{"compound": "Zn3SeTe2", "space_group": "P-3m1", "method": "PBEsol", "cell volume per atom [Å³ per atom]": 21.2}
{"compound": "WTiSi4", "space_group": "Amm2", "method": "PBEsol", "cell volume per atom [Å³ per atom]": 13.9}
{"compound": "PtTaSe4", "space_group": "P2/m", "method": "PBE+D3(BJ)", "cell volume per atom [Å³ per atom]": 21.7}
{"compound": "Sn2V", "space_group": "P6422", "method": "PBEsol", "cell volume per atom [Å³ per atom]": 19.1, "measured": "Sn2V (Fddd): volume 20.24 Å³/atom (diffraction)"}
{"compound": "19H-SiC", "system": "-1.2% biaxial strain in the (0001) plane", "method": "CHGNet 0.3.0+D3(BJ) (machine-learned potential)", "cell volume per atom [Å³ per atom]": 10.1, "measured": "unstrained SiC (P3m1): volume 10.34 Å³/atom (diffraction)"}
{"compound": "W2TaN3", "space_group": "R32", "method": "r²SCAN", "cell volume per atom [Å³ per atom]": 10.4}
{"compound": "NbTaO5", "space_group": "Imma", "method": "MACE-MPA-0 (machine-learned potential)", "cell volume per atom [Å³ per atom]": 14.3}
{"compound": "palladosilicide (Pd2Si)", "system": "-1% biaxial strain in the (0001) plane", "method": "r²SCAN", "cell volume per atom [Å³ per atom]": 14.0, "measured": "unstrained Pd2Si (P-62m): volume 13.94 Å³/atom (diffraction)"}
{"compound": "vacancy-ordered double perovskite PdRb2I6", "method": "PBEsol", "cell volume per atom [Å³ per atom]": 37.4, "measured": "volume 38.87 Å³/atom (diffraction)"}
{"compound": "ScMg2SbO2", "space_group": "I4/mmm", "system": "at 4 GPa", "method": "PBEsol", "cell volume per atom [Å³ per atom]": 14.3}
{"compound": "CrN", "space_group": "I4/mmm", "system": "at 2.5 GPa", "method": "MACE-MPA-0 (machine-learned potential)", "cell volume per atom [Å³ per atom]": 8.5, "measured": "CrN (Fm-3m) at ambient pressure: volume 8.92 Å³/atom (diffraction)"}
{"compound": "Ga2TeSe", "space_group": "R3m", "method": "LDA", "cell volume per atom [Å³ per atom]": 26.1}
{"compound": "Al2NiTa", "space_group": "I4/mmm", "method": "r²SCAN", "cell volume per atom [Å³ per atom]": 14.5}
{"compound": "Pt4MoZrSi6", "space_group": "Pm", "system": "-0.75% uniaxial strain along [001]", "method": "PET-OMat-S (machine-learned potential)", "cell volume per atom [Å³ per atom]": 15.6}
{"compound": "ZnSiN2", "space_group": "P-6m2", "method": "optB86b-vdW", "cell volume per atom [Å³ per atom]": 11.7}
{"compound": "SnZrSe4", "space_group": "Cmmm", "method": "PBEsol", "cell volume per atom [Å³ per atom]": 26.6}
{"compound": "CdHf2", "space_group": "I4/mmm", "method": "r²SCAN", "cell volume per atom [Å³ per atom]": 21.6}
{"compound": "MoW3S2Se6", "space_group": "P3m1", "method": "PBE+D3(BJ)", "cell volume per atom [Å³ per atom]": 19.2}
{"compound": "CaMn2O4", "space_group": "C2/c", "method": "PBE", "cell volume per atom [Å³ per atom]": 12.2, "measured": "CaMn2O4 (Pbcm): volume 10.91 Å³/atom (300 K, diffraction)"}
{"compound": "CoRb2C2O6", "space_group": "Fdd2", "method": "PBE+U", "cell volume per atom [Å³ per atom]": 16.7}
{"compound": "SnSiO4", "space_group": "P-421m", "method": "LAK", "cell volume per atom [Å³ per atom]": 9.9}
{"compound": "PtHfSe4", "space_group": "P2/m", "system": "+3% biaxial strain in the (100) plane", "method": "PBE+D3(BJ)", "cell volume per atom [Å³ per atom]": 23.0}
{"compound": "Pt2Al3", "space_group": "P-3m1", "system": "-2.4% biaxial strain in the (0001) plane", "method": "r²SCAN", "cell volume per atom [Å³ per atom]": 15.5}
{"compound": "Mo4W2TaTi", "space_group": "P4/mmm", "system": "+2.25% biaxial strain in the (001) plane", "method": "PBEsol", "cell volume per atom [Å³ per atom]": 16.1}
{"compound": "antifluorite Be2C", "system": "+1.6% biaxial strain in the (110) plane", "method": "PBEsol", "cell volume per atom [Å³ per atom]": 6.9, "measured": "unstrained Be2C (Fm-3m): volume 6.77 Å³/atom (diffraction)"}
{"compound": "Al2SeS", "space_group": "P-6m2", "method": "LDA", "cell volume per atom [Å³ per atom]": 22.4}
{"compound": "ScInN2", "space_group": "Cm", "system": "-2.4% uniaxial strain along [100]", "method": "PBEsol", "cell volume per atom [Å³ per atom]": 11.8}
{"compound": "InSbSe3", "space_group": "R3m", "system": "-1.5% biaxial strain in the (0001) plane", "method": "rVV10", "cell volume per atom [Å³ per atom]": 27.0}
{"compound": "Mo2W2S3Se5", "space_group": "Pm", "system": "+1.2% biaxial strain in the (001) plane", "method": "GFN1-xTB (tight binding)", "cell volume per atom [Å³ per atom]": 18.9}
{"compound": "Zn2Sn3S5", "space_group": "I4/mmm", "method": "PBE+D3(BJ)", "cell volume per atom [Å³ per atom]": 21.3}
{"compound": "Al2CuSn", "space_group": "C2/m", "system": "at 0.5 GPa", "method": "PBE", "cell volume per atom [Å³ per atom]": 18.7}
{"compound": "MgCd2Zn3O6", "space_group": "Cm", "system": "+2.4% biaxial strain in the (100) plane", "method": "MACE-MPA-0+D3(BJ) (machine-learned potential)", "cell volume per atom [Å³ per atom]": 13.6}